DFT results

Calculations on Fe3Ir8 (C2/m) with DFT-LDA yield a net moment of 0.61 μB/atom.
With DFT (PBEsol), we obtain for a (0001)-oriented hexagonal Zr3In surface (P63/mmc) (10.3 Å thick film) a work function of 4.10 eV.
With GAM, we obtain for a (100)-oriented orthorhombic Ni2AuZn surface (Pmmn) (4.2 Å thick film) a density of states within about 0.2 eV of the Fermi level of 1.341 states/eV per atom.
Calculations on a tellurium dopant on a sulfur site (Te_{S}) in monoclinic Cd2Hg2SSe3 (Pm) (1/4 substitution) with r2SCAN meta-GGA yield a lattice constant a of 7.080 Å, a lattice constant b of 4.340 Å, a lattice constant c of 7.517 Å, a mean distance from the doped site to its 4 nearest neighbours of 2.808 Å and a change in volume per atom of 2.018 %.
With r2SCAN meta-GGA, we obtain for monoclinic Ta3NbC (C2/m) a shortest distance between two atoms of 2.124 Å.
Calculations on a neutral barium monovacancy (V_{Ba}) in orthorhombic Ba2Pd4ZnIn3 (C222) (supercell of 30 atoms) with r2SCAN meta-GGA yield a mean outward shift of the defect site's first shell of neighbours of -0.040 Å and a largest shift of a host atom of 0.613 Å.
Calculations on a neutral silver monovacancy (V_{Ag}) (site 1 of 5) in tetragonal Ag12Zn3Ga (P4/mmm) (supercell of 32 atoms) with r2SCAN meta-GGA yield a density of states within about 0.4 eV of the Fermi level of 0.270 states/eV per atom.
Calculations on MgPt2AlGa (Fmm2) with BEEF-vdW (remark: doubtful: it includes the strain energy of another functional's geometry) yield an energy of formation of -0.72 eV/atom.
Calculations on a neutral germanium monovacancy (V_{Ge}) (site 4 of 7) in triclinic SnGe7SeTe7 (P1) (supercell of 32 atoms) with HSE06 hybrid DFT yield a calculated widest gap near the Fermi level of 0.388 eV and a calculated gap between filled and empty levels of 0.000 eV.
With PET-OMAD-S (machine-learned potential), we obtain for the (100) surface of TaNbIn (I4mm) (5.2 Å film) a surface energy of 2.15 J/m2.
Calculations on a (11-20) surface slab of Mg4Pt2GaGe (thickness ≈ 11 Å, indices referred to the ordered cell) with WC (remark: doubtful) yield a density of states within about 0.2 eV of the Fermi level of 0.388 states/eV per atom.
Calculations on a (010)-oriented orthorhombic Ti2N2S surface (Cmc21) (11.8 Å thick film) with DFT (PBEsol) yield a surface energy of 1.25 J/m2.
With HSE06 hybrid DFT, we obtain for a potassium dopant on a strontium site (K_{Sr}) in tetragonal SrCa2Cu2 (P4/mbm) (1/6 substitution) (remark: doubtful: it includes the strain energy of another functional's geometry) a substitution energy of 0.74 eV.
Calculations on a (10-10)-oriented hexagonal AuCu5 surface (P-62m) (7.8 Å thick film) with HSE06 hybrid DFT (remark: doubtful) yield a density of states within about 0.2 eV of the Fermi level of 0.325 states/eV per atom.
With MS0, we obtain for In2GaAlO6 (R-3) a volume of 10.6 Å³/atom.
With r2SCAN meta-GGA, we obtain for a (11-20)-oriented rhombohedral Fe2Co2Ni surface (R3m) (4.9 Å thick film) a density of states within about 0.2 eV of the Fermi level of 0.761 states/eV per atom, a spin polarisation near the Fermi level of -55.36 % and a largest spin moment on one atom of 3.242 μB.
With r2SCAN meta-GGA, we obtain for tetragonal KNa2CrO4 (I-42m) (remark: doubtful) a density of states within about 0.2 eV of the Fermi level of 0.276 states/eV per atom.
Calculations on a (100)-oriented tetragonal BaAgSF surface (P4/nmm) (16.8 Å thick film) with HISS yield a calculated smallest direct gap of 2.784 eV.
With rVV10, we obtain for tetragonal SnTiO3 a bulk modulus of 72 GPa. As measured, SnTiO3 (R-3) has a bulk modulus of 23 GPa (synchrotron powder diffraction in a diamond anvil cell to 19 GPa).
Calculations on a (11-20)-oriented trigonal Ni7Cu2 surface (P-31m) (6.4 Å thick film) with DFT (PBEsol) yield a calculated band gap of 0.00 eV.
With PET-OMat-S (machine-learned potential), we obtain for monoclinic WTaMoRu5 (Cm) a transverse speed of sound in a polycrystal of 2.677 km/s and an elastic Debye temperature of 363.5 K.
Calculations on monoclinic Ba6In2O (P21/c) with r2SCAN meta-GGA yield a lattice constant a of 8.043 Å, a lattice constant b of 8.034 Å and a lattice constant c of 13.86 Å.
With HSE06 hybrid DFT, we obtain for a (110) film of NiAlP (about 12 Å thick (on the ordered crystal's own axes), with In for the outermost Al) a work function of 4.21 eV.
With rVV10, we obtain for a two-dimensional crystal of orthorhombic In2S3 (Cmc21) (2-layer slab) an electron affinity of 5.51 eV.
Calculations on tetragonal ordered Mg0.5Cd0.5S (P-4m2) with r2SCAN meta-GGA yield a lattice constant a of 4.085 Å and a lattice constant c of 11.50 Å.
Calculations on an erbium dopant on a scandium site (Er_{Sc}) in tetragonal ordered Sc0.2Al0.8N (I-4m2) (1/5 substitution) with SevenNet-0+D3(BJ) (machine-learned potential) yield a substitution energy of 0.88 eV.
With HSE06 hybrid DFT, we obtain for a neutral tellurium monovacancy (V_{Te}) (next to 6 Ba) in trigonal Ba2SnTe3 (P-3m1) (24-atom host supercell, chemical potentials taken from the elemental phases) (remark: doubtful: it includes the strain energy of another functional's geometry) a defect formation energy of 4.39 eV.
Calculations on a neutral oxygen monovacancy (V_{O}) in rhombohedral MgNiO3 (R-3) (40-atom host supercell, chemical potentials taken from the elemental phases) with DFT-LDA (remark: doubtful: it includes the strain energy of another functional's geometry) yield a defect formation energy of 2.95 eV.
Calculations on the (110) surface of Ba2V2O7 (C2/m) (12.3 Å film) with HSE12s yield an electron affinity of 1.56 eV.
With r2SCAN meta-GGA, we obtain for a neutral oxygen monovacancy (V_{O}) (site 3 of 3) in monoclinic CaMoSiO5 (C2/c) (supercell of 32 atoms) (remark: doubtful) a net spin moment of the cell of 8 μB.
With r2SCAN0, we obtain for a neutral tellurium monovacancy (V_{Te}) (next to 4 Zn) in rhombohedral MgZn6Se5Te2 (R3m) (supercell of 42 atoms) a calculated widest gap near the Fermi level of 2.069 eV and a calculated gap between filled and empty levels of 2.069 eV.
Calculations on a scandium dopant on a gallium site (Sc_{Ga}) in rhombohedral InGaZnO4 (R3m) (1/7 substitution) with HSE06 hybrid DFT yield a calculated widest gap near the Fermi level of 3.120 eV and a calculated gap between filled and empty levels of 3.120 eV. Experiment gives undoped InGaZnO4 (R-3m) a band gap of 3.27 eV (powder, optical gap).